| crystal | symmetry | case | theory | remark | result | observed |
|---|---|---|---|---|---|---|
| LaYAl2O6 | R32, rhombohedral | - | LAK | - | E_f -3.63 eV/atom | - |
| SnSi3Ge4 | P-43m, cubic | (001)-plane biaxial strain: +2% | r2SCAN | - | atomic volume 23.6 Å³/atom | - |
| Ga4Al4P7As | P3m1, trigonal | - | PBE+D3(BJ) | - | orientationally averaged effective hole mass (harmonic average) 0.293 m_0 | - |
| CsLiWO4 | F-43m, cubic | - | AM05 | - | bulk modulus 38 GPa | - |
| VPtS4 | C2/m | - | vdW-DF2 | - | average DOS within approximately ±0.2 eV of the Fermi level 0.367 states/eV per atom; spin polarization P close to the Fermi level 73.56 %; largest local spin magnetic moment μ_spin 1.227 Bohr magnetons | - |
| ZrTa3Si4 | Pmm2, orthorhombic | - | MACE-MPA-0 (machine-learned potential) | doubtful: it relaxed to a cell whose proportions differ from the given one's by over 8% | minimum optical phonon frequency ω_min at the Γ point (imaginary modes negative) -61.87 cm^-1 | - |
| FeCl2 | R-3m, rhombohedral | (0001)-plane biaxial strain: +1.5% | r2SCAN | - | net magnetization 1.33 μB per atom | unstrained FeCl2 (R-3m): saturation moment per atom = 1.467 μB (single crystal, in a saturating field, 4.2 K, saturation magnetisation above the metamagnetic transition) |
| Pb2MnHgO4 | P4/mmm, tetragonal | at 2.5 GPa | RPBE | - | largest local spin magnetic moment μ_spin 2.493 Bohr magnetons | - |
| chalcopyrite ZnGeP2 | - | - | PBEsol | - | length of lattice vector a 5.426 Å; lattice constant c 10.71 Å; crystal density 4.213 g/cm^3; mean nearest-neighbour (NN) spacing 2.336 Å | a = 5.465 Å, density = 4.17 g/cm³ (chalcopyrite) |
| defect chalcopyrite ZnGa2Se4 | - | (001)-plane biaxial strain: -1% | PET-OMat-S (machine-learned potential) | - | atomic volume 24.9 Å³/atom | - |
| C | R-3m | +0.5% uniaxial strain along [1-100] | rev-vdW-DF2 | - | lattice constant c 20.55 Å; crystal density 2.203 g/cm^3; mean nearest-neighbour (NN) spacing 1.425 Å; minimum first-shell coordination distance d_min of C 1.425 Å; distance from C to its farthest first-shell neighbor 1.429 Å; mean ε_trans -0.031 % | unstrained C (graphite, P63/mmc): density = 2.27 g/cm³ |
| SrO | Fm-3m, cubic | at the lattice parameters of BaO | LDA | - | orientationally averaged effective hole mass (harmonic average) 0.838 m_0 | - |
| TaSiCSn | P3m1 | - | rev-vdW-DF2 | doubtful: it includes the strain energy of another functional's geometry | E_f 0.55 eV/atom | - |
| Be3Cd2Zn2Se7 | R3m, rhombohedral | - | MACE-MPA-0+D3(BJ) (machine-learned potential) | without LO-TO splitting | maximum zone-center phonon frequency (no LO-TO splitting) 548 cm^-1 | - |
| Mn3IrCu2Al6 | P2/m, monoclinic | at 4.5 GPa | PBE | - | net magnetization 0.50 μB per atom | - |
| W2MoS3Se3 | - | freestanding sheet, uniaxial strain of +1.2% in the sheet plane, transverse to the shortest primitive vector | GFN1-xTB (tight binding) | - | E(ε) − E(0) 1.304 meV atom⁻¹; in-plane uniaxial stress (+ tensile, − compressive) 1.125 N/m | - |